Simulation summary

Formula, Space group, Theory, Calculated band gap [eV], experimental value
rock-salt CaO, Fm-3m, WC, 3.6, band gap 7.0 eV